Computed values

Q: What does DFT-HSE06 give for CaNiN in P4₂/mmc?
A: The volume is 15 Å³/atom.
When it is measured, the volume is 14.98 Å³/atom (diffraction).

Q: What does DFT-r2SCAN give for Nb3Ir in Pm-3n?
A: The volume is 17 Å³/atom.
Measurements on it find a volume of 16.92 Å³/atom (diffraction).